First-principles data

DFT-r2SCAN gives Ga2TeSe2 [I4_1md] a formation energy per atom of -0.62 eV/atom. r2SCAN+rVV10 predicts that Ga2BaTe4 [P4/nbm] has a formation energy per atom of -0.93 eV/atom. PBEsol+DMFT at 600 K gives TaN [P-62m] a magnetic-ion character at the poorer band edge in DMFT, set to 0 if gapless or if a wide band determines the gap of 0.00 %. spin-polarised G₀W₀@HSE06 (with PBEsol+U's spin-orbit coupling added) predicts that Ti4O5 [I4/m] has an exchange splitting of the conduction band minimum from G0W0 on top of HSE06 including spin-orbit coupling of 0.00 eV, a HSE06+G0W0 band gap with spin-orbit coupling of 0.63 eV and an onset of unoccupied d states measured from EC (G0W0+SOC, HSE06 starting point) of 0.00 eV. DFT-r2SCAN predicts that Ti8RhCu3 [P4/mmm] has a D_calc of 6.13 g/cm³, a formation energy with respect to competing phases of 11 meV atom⁻¹, an atomisation energy per atom of 4.79 eV/atom and a DOS at the Fermi level of 0.42 per eV per atom. r2SCAN+U gives Er2ZnSe2O14Te2 [P-1] (remark: 4f moments left out) a magnetic moment of 0.00 Bohr magnetons per atom. r2SCAN+U gives Mn3Ca2O8 [C2/m] a bulk modulus B of 144 GPa. When it is measured, the bulk modulus is 130 GPa (monoclinic layered, 120 K, high-pressure neutron powder diffraction). r2SCAN+rVV10 predicts that Cd3TeS2 [Cc] has a magnetic moment of 0.00 Bohr magnetons per atom. DFT-HSE06 gives SnMn2CaO6 [R3] a computed minimum direct energy gap of 2.71 eV, a D_calc of 5.22 g/cm³ and a formation energy with respect to competing phases of 80 meV atom⁻¹. DFT-HSE06 gives AlGa3N4 [Pm] a computed minimum direct energy gap of 3.72 eV and a computed band-gap energy (incl. SOC) of 3.72 eV. Experimentally, AlGa3N4 (alloy, P63mc) has a band gap of 3.95 eV (film, 106 nm, 300 K, spectroscopic ellipsometry). DFT-r2SCAN gives MgCr2Se4 [Fd-3m] a formation energy per atom of -1.03 eV/atom. DFT-HSE06 gives FeMnY2O6 [P2_1/c] a computed minimum direct energy gap of 2.23 eV and a computed band-gap energy (incl. SOC) of 2.21 eV.